When tetragonal GaN₆Sc₅ (P4/mmm, tetragonal) (under biaxial strain of -2% in the (001) plane) is calculated with DFT-PBEsol, the strain normal to the (001) plane is 1.254 %. When monoclinic BCCo₂Fe₂ (Pm, monoclinic) (-3% strain applied along the [100] axis) is calculated with DFT-PBEsol, the longest distance from C to its first shell of neighbours is 1.920 Å and the mean transverse strain is 1.323 %. We ran DFT-PBEsol on MnFe2NiB2 (Fmm2) (+1.8% shear strain between [100] and [010]) and found that its net moment is 0.91 μB/atom. When trigonal CrMoN₂ (P3̄m1, trigonal) is calculated with PET-OMat-S (machine-learned potential), the volume is 9.3 Å³/atom. We ran DFT-PBE on monoclinic Al₂AsIn₆N₇ (Cm, monoclinic) and found that its lattice constant a is 24.35 Å, its lattice constant b is 3.508 Å, its lattice constant c is 6.175 Å, its density is 5.960 g/cm³, its mean distance to the nearest neighbour is 2.102 Å and its β of the conventional cell is 104.6 °. When cubic CoTi (Pm3̄m, cubic) (lattice fixed to that of TiOs) is calculated with PET-OMat-S (machine-learned potential), the bulk modulus is 124 GPa. Experiment gives unstrained CoTi (Pm-3m) a bulk modulus of 154 GPa. When beta-HgS is calculated with PET-MAD-S 1.6+D3(BJ) (machine-learned potential), the volume is 25.7 Å³/atom. In experiments on HgS (F-43m), the volume is 25.05 Å³/atom (diffraction). When HgMgSnSe2S2 (C2) is calculated with DFT-PBEsol, the volume is 26.7 Å³/atom. We ran PET-OMat-S (machine-learned potential) on monoclinic Co₆CuNi (Pm, monoclinic) (remark: without LO-TO splitting) and found that its top optical phonon is 282 cm-1. We ran HSE06@PBE on monoclinic GaInN₂ (Cm, monoclinic) ([001] axis strained by -4.5%, remaining dimensions unchanged) and found that its theoretical band gap is 1.70 eV. As measured, In0.5Ga0.5N (alloy, wurtzite, P63mc) has a band gap of 1.75 eV (film, 295 K, optical absorption). When orthorhombic B₂Ga₂Mo (Imm2, orthorhombic) is calculated with PET-OMat-S (machine-learned potential), the lowest optical phonon at the zone centre (negative if imaginary) is 116.5 cm⁻¹. We ran GFN1-xTB (tight binding) on hcp Cu (under biaxial strain of +1.5% in the (101̄0) plane) and found that its volume is 14.2 Å³/atom. When unstrained Cu (Fm-3m) is measured, the volume is 11.81 Å³/atom (diffraction). We ran PET-MAD-S 1.6 (machine-learned potential) on tetragonal Al₂AsP (P4̄m2, tetragonal) (under biaxial strain of -2.4% in the (001) plane) and found that its volume is 21.1 Å³/atom. When trigonal AlGa₄InSb₆ (P3m1, trigonal) is calculated with r²SCANh, the theoretical band gap is 0.60 eV. When In2AlAs3 (C2221) is calculated with DFT-r2SCAN (remark: doubtful: it includes the strain energy of another functional's geometry), the energy of formation is -0.47 eV/atom. When tetragonal ClNPt₂ (P4̄m2, tetragonal) is calculated with PET-OMat-S (machine-learned potential), the energy of formation is 0.30 eV/atom. When rhombohedral As₅Ga₄In (R3m, rhombohedral) is calculated with GFN1-xTB (tight binding), the bulk modulus is 58 GPa. We ran PBE+U on tetragonal F₆LiMnRh (P4₂nm, tetragonal) and found that its volume is 12.3 Å³/atom. When cubic CdMgO₈Ti₄ (F4̄3m, cubic) is calculated with MACE-MPA-0 (machine-learned potential), the longitudinal speed of sound in a polycrystal is 6.643 km/s, the transverse speed of sound in a polycrystal is 2.767 km/s and the elastic Debye temperature is 410.5 K. When trigonal S₄Se₄Sn₃Ti (P3m1, trigonal) (under biaxial strain of +1.5% in the (0001) plane) is calculated with PBE+D3(BJ), the strain normal to the (0001) plane is -1.244 %. When In3GaP2As2 (Cm) (-1% uniaxial strain along [010]) is calculated with DFT-PBEsol (remark: doubtful: the gap is so narrow that the bands may be crossed or inverted), the theoretical smallest direct gap is 0.145 eV. We ran DFT-PBE on hexagonal GePbRh₆ (P6̄m2, hexagonal) and found that its density of states within about 0.2 eV of the Fermi level is 0.860 states/eV per atom. We ran DFT-PBEsol on AlN (Fm-3m) and found that its volume is 8.3 Å³/atom. Experimentally, AlN (P63mc) has a volume of 10.43 Å³/atom (diffraction). We ran DFT (LDA) on a 2D slab of NbS₂ (uniaxially strained in-plane by +3%, normal to a shortest lattice vector, remaining dimensions unchanged) and found that its theoretical band gap is 0.00 eV. When trigonal C₆Si₅Sn (P3m1, trigonal) is calculated with DFT-r2SCAN, the volume is 11.2 Å³/atom. When hexagonal Ga₄SrTi (P6/mmm, hexagonal) is calculated with PET-OMat-S (machine-learned potential), the shear modulus (Hill average) is 31.94 GPa, the Young's modulus (Hill average) is 80.74 GPa, the elastic constant C11 is 112.5 GPa, the elastic constant C12 is 40.74 GPa, the elastic constant C13 is 40.55 GPa and the elastic constant C33 is 64.26 GPa. When cubic HfOS (P2₁3, cubic) is calculated with MACE-MPA-0 (machine-learned potential), the shear modulus (Hill average) is 60.11 GPa, the Young's modulus (Hill average) is 157.1 GPa, the elastic constant C11 is 218.8 GPa, the elastic constant C12 is 94.16 GPa, the elastic constant C44 is 58.68 GPa and the Poisson's ratio (Hill average) is 0.307. When tetragonal In₃LuMgZn₃ (P4̄m2, tetragonal) is calculated with PET-OMat-S (machine-learned potential), the lowest optical phonon at the zone centre (negative if imaginary) is 47.51 cm⁻¹. When hexagonal GeO₄Si (P6₃, hexagonal) is calculated with HSE06@PBE, the theoretical smallest direct gap is 6.366 eV. When orthorhombic CaO₄Zn₃ (Amm2, orthorhombic) is calculated with RPBE, the highest zone-centre vibration of the computed cell is 520.9 cm⁻¹ and the energy relative to the I-42m order is 36.26 meV/atom. We ran DFT-PBE on Sn3C2Ge (I-4m2) (+0.75% uniaxial strain along [110]) and found that its energy relative to the unstrained cell is 0.268 meV/atom and its uniaxial stress, positive in tension is 0.741 GPa. When L12 Co₃Ti (Pm3̄m, cubic) is calculated with DFT-PBEsol, the volume is 11.2 Å³/atom. When Co3Ti (Pm-3m) is measured, the volume is 11.38 Å³/atom (diffraction).